Task: estimate the r2SCAN meta-GGA result for LiGd5Tl2N2 (P4/mmm, tetragonal).
Answer: total magnetic moment per atom 0.00 μ_B/atom

Q: What does r2SCAN meta-GGA give for LaFeNi4 (P6222, hexagonal)?
A: The total magnetic moment per atom is 0.70 μ_B/atom.

Task: estimate the r2SCAN meta-GGA result for CaZnOSe (P63mc, hexagonal).
Answer: mass per unit volume 4.45 g/cm^3, decomposition energy (negative if stable) 24 meV atom⁻¹ and cohesive energy (E_coh) 4.24 eV atom⁻¹

Task: estimate the DFT (PBEsol) result for ordered Li4Sn0.5Si0.5 (P4/m, tetragonal).
Answer: cell volume per atom 16.4 Å³/atom

Q: What does r2SCAN+U give for alpha-TeO2 (no spin)?
A: The cell volume per atom is 15.1 Å³/atom.
In the lab, TeO2 (P41212) shows a volume of 14.66 Å³/atom (diffraction).

Q: What does r2SCAN+rVV10 give for NaCuMn2O6 (Cmcm)?
A: The E_f is -1.73 eV atom⁻¹.

Q: What does r2SCAN meta-GGA give for Ba2CrF6 (I4/mmm) (remark: the magnetic order is undecided)?
A: The largest site-resolved magnetic moment is 3.07 Bohr magnetons, the J_s is 0.33 T, the abs(P(E_F)) is 100 % and the energy advantage of parallel spin alignment over the best alternative arrangement is 0.2 meV per magnetic atom.

Task: estimate the DFT (PBE) result for CeSmAl2O6 (Pmc21, orthorhombic).
Answer: G-modulus 108 GPa and tensile modulus 269 GPa

Q: What does DFT (PBE) give for Sc4CuAg3 (Im-3m, cubic)?
A: The E_f is -0.27 eV atom⁻¹.

Task: estimate the r2SCAN+rVV10 result for ordered MnTe0.75S0.25 (Cmcm, orthorhombic).
Answer: cell volume per atom 22.2 Å³/atom

Q: What does r2SCAN+U give for MnReCl6 (R3, rhombohedral)?
A: The E_f is -1.16 eV atom⁻¹.

Task: estimate the r2SCAN+rVV10 result for K4Ru3Cl12 (R-3m, rhombohedral).
Answer: cell volume per atom 24.2 Å³/atom

Task: estimate the r2SCAN+rVV10 result for Mn5SbTe8 (P3m1).
Answer: mass per unit volume 6.29 g/cm^3, decomposition energy (negative if stable) 26 meV atom⁻¹ and cohesive energy (E_coh) 3.27 eV atom⁻¹

Task: estimate the r2SCAN+U result for tavorite LiFe(SO4)F (P-1).
Answer: mass per unit volume 3.24 g/cm^3 and decomposition energy (negative if stable) 13 meV atom⁻¹
Measurements on it find a density of 3.23 g/cm³ (triclinic).

Q: What does r2SCAN meta-GGA give for La2ZrO2N2 (I4/mmm, tetragonal)?
A: The mass per unit volume is 6.42 g/cm^3, the decomposition energy (negative if stable) is 112 meV atom⁻¹ and the cohesive energy (E_coh) is 6.68 eV atom⁻¹.

Task: estimate the DFT (PBE) result for EuMg2 (P6/mmm, hexagonal).
Answer: mass per unit volume 3.84 g/cm^3, decomposition energy (negative if stable) 51 meV atom⁻¹, cohesive energy (E_coh) 1.72 eV atom⁻¹ and Fermi-level density of states 1.02 per eV per atom

Task: estimate the HSE06 hybrid DFT result for MnCuP (Pnma, orthorhombic).
Answer: largest site-resolved magnetic moment 4.19 Bohr magnetons and J_s 0.00 T

Task: estimate the r2SCAN meta-GGA result for RbNbF6 (Fm-3m, cubic).
Answer: mass per unit volume 2.31 g/cm^3, decomposition energy (negative if stable) 17 meV atom⁻¹ and cohesive energy (E_coh) 4.94 eV atom⁻¹

Task: estimate the r2SCAN meta-GGA result for La2CuBr (Fm-3m, cubic).
Answer: total magnetic moment per atom 0.29 μ_B/atom

Q: What does DFT (PBE) give for Sc4Hf3O12 (P-1, triclinic)?
A: The cell volume per atom is 11.9 Å³/atom.

Q: What does DFT (PBE) give for SnNbS2 (P63/mmc, hexagonal)?
A: The bulk modulus is 71 GPa.

Q: What does r2SCAN meta-GGA give for GdFeSi2 (Cmcm)?
A: The mass per unit volume is 6.59 g/cm^3, the decomposition energy (negative if stable) is 15 meV atom⁻¹, the cohesive energy (E_coh) is 5.09 eV atom⁻¹ and the Fermi-level density of states is 0.31 per eV per atom.

Q: What does r2SCAN meta-GGA give for Nd3Pt3Bi4 (R3m, rhombohedral) (remark: 4f moments left out)?
A: The total magnetic moment per atom is 0.00 μ_B/atom.

Task: estimate the r2SCAN meta-GGA result for K2Nb2MoO9 (P-1, triclinic).
Answer: total magnetic moment per atom 0.00 μ_B/atom